DFT results

We ran hybrid DFT (HSE06) on an indium substitutional on silicon in tetragonal ordered LaNiGe0.5Si0.5 [No. 99] (1 in 4) and found that its substitutional energy is 0.8 eV.
When the hexagonal BiN2STi4 (11-20) surface [No. 187] (8.0 Å film) is calculated with hybrid DFT (HSE06), the workfunction is 3.8 eV.
We ran BEEF-vdW on tetragonal AgBi4La2Rh [No. 115] and found that its density of states within about 0.4 eV of the Fermi energy is 0.673 states/eV per atom.
We ran DFT-LDA on NbPdSi [P-62m] and found that its density of states within about 0.2 eV of the Fermi energy is 0.847 states/eV per atom.
When a neutral missing antimony atom (4-fold site) in tetragonal Ni4Sb3SnSr2 [No. 115] (30-atom cell) is calculated with DFT (r2SCAN), the density of states within about 0.4 eV of the Fermi energy is 0.633 states/eV per atom.
When orthorhombic Co2Si3Ti2Zr [No. 63] is calculated with hybrid DFT (HSE06), the E_f is -0.7 eV/atom.
When a chlorine substitutional on selenium in monoclinic CsGaSe2 [No. 15] (1 in 16) is calculated with r2SCAN+rVV10, the net magnetic moment of the simulation cell (spin only) is 1 μ_B and the maximum spin magnetic moment on a single atom is 0.252 μ_B.
We ran DFT (r2SCAN) on neutral hydrogen at an interstitial site in monoclinic Li2PbS2Se2Sn [No. 5] (32-atom cell) and found that its largest displacement of a host atom is 0.723 angstrom.
We ran DFT (r2SCAN) on a neutral missing gold atom in tetragonal AuInRh2 [No. 123] (32-atom cell) and found that its density of states within about 0.4 eV of the Fermi energy is 0.869 states/eV per atom.
We ran hybrid DFT (HSE06) on a neutral nickel-on-platinum antisite in cubic Ni4PtZr [No. 216] (24-atom cell) and found that its density of states within about 0.4 eV of the Fermi energy is 0.558 states/eV per atom.
When ilmenite O3SnZn is calculated with DFT-LDA, the calculated largest energy gap near the Fermi level is 1.496 eV and the calculated gap between the highest occupied and lowest unoccupied levels is 1.496 eV. Measurements on it find a band gap of 3.7 eV (powder, optical absorption).
We ran r2SCAN+rVV10 on a titanium substitutional on chromium in rhombohedral CrGa4 [No. 166] (1 in 5) and found that its substitutional energy is 0.9 eV.
When hexagonal AgAl2AuO4 [No. 187] is calculated with hybrid DFT (HSE06), the volume per atom is 11 Å³ per atom.
We ran SevenNet-0 (machine-learned potential) on triclinic CoNiSc10 [No. 2] and found that its B0 is 61 GPa.
We ran SevenNet-0 (machine-learned potential) on the rhombohedral Cd2Pb2Se5Sn (11-20) surface [No. 166] (4.2 Å film) and found that its surface energy is 0.1 J/m2.
When a gold substitutional on platinum in fluorite-type PtSn2 [No. 225] (1 in 8) is calculated with DFT (r2SCAN), the density of states within about 0.4 eV of the Fermi energy is 0.348 states/eV per atom.
When hexagonal GaPt2Ti [No. 194] is calculated with WC, the density of states within about 0.2 eV of the Fermi energy is 0.539 states/eV per atom.
We ran hybrid DFT (HSE06) on a neutral silicon-on-titanium antisite in orthorhombic ordered Hf0.5Ti0.5Si2 [No. 51] (48-atom cell, from the pure elements) (remark: doubtful: it includes the strain energy of another functional's geometry) and found that its E_form is 4.8 eV.
We ran DFT (r2SCAN) on a neutral indium-on-gallium antisite (site 1 of 3) in rhombohedral Ga5InP6 [No. 146] (24-atom cell, from the pure elements) and found that its E_form is 0.4 eV.
We ran DFT-LDA on an iridium substitutional on hafnium in AlB2-type B2Hf (1 in 8) (remark: doubtful: it includes the strain energy of another functional's geometry) and found that its substitutional energy is 5.2 eV.
When a gold substitutional on zinc (site 2 of 2) in trigonal CdHg3S6Zn2 [No. 156] (1 in 6) is calculated with r2SCAN+D4, the calculated largest energy gap near the Fermi level is 0.619 eV and the calculated gap between the highest occupied and lowest unoccupied levels is 0.000 eV.
We ran PET-OMat-S (machine-learned potential) on orthorhombic ordered Ba0.5Sr1.5NiO4 [No. 38] and found that its B0 is 93 GPa.
We ran rVV10 on a sheet of orthorhombic ordered InSe0.5S0.5 [No. 44] (1 layer) and found that its directional harmonic mean hole mass ⟨1/mh*⟩⁻¹ is 3.770 mₑ.
We ran hybrid DFT (HSE06) on a (100) film of Ir3Mg2Zn6 (about 9 Å thick (on the ordered crystal's own axes)) and found that its density of states within about 0.2 eV of the Fermi energy is 0.366 states/eV per atom.
When the orthorhombic Cl2H2MgO (100) surface [No. 62] (8.8 Å film) is calculated with hybrid DFT (HSE06), the EA is 2.1 eV.
When tetragonal IrO4Ru [No. 109] is calculated with DFT (PBEsol), the volume per atom is 10 Å³ per atom.
We ran DFT-LDA on the (010) surface of Li2PbGeS3Se [Cm] (13.8 Å film) and found that its calculated energy gap is 1.8 eV.
We ran DFT (PBEsol) on Au substituting for Mg (site 2 of 2) in β-MgMoO4 [C2/m] (1 in 4) and found that its substitutional energy is 7.5 eV.
We ran SevenNet-0 (machine-learned potential) on tetragonal HfO3Sr [No. 127] and found that its volume per atom is 14 Å³ per atom.
We ran DFT (PBEsol) on the tetragonal Ge2Ta3 (100) surface [No. 127] (13.6 Å film) and found that its density of states within about 0.2 eV of the Fermi energy is 0.507 states/eV per atom.
We ran r2SCAN+SOC on Zr3Se2 [I4/mmm] (remark: doubtful: it includes the strain energy of another functional's geometry) and found that its E_f is -1.2 eV/atom.
We ran vdW-DF-cx on the (100) surface of Ga5Al7 [C2/m] (13.1 Å film) (remark: doubtful: it includes the strain energy of another functional's geometry) and found that its surface energy is 0.8 J/m2.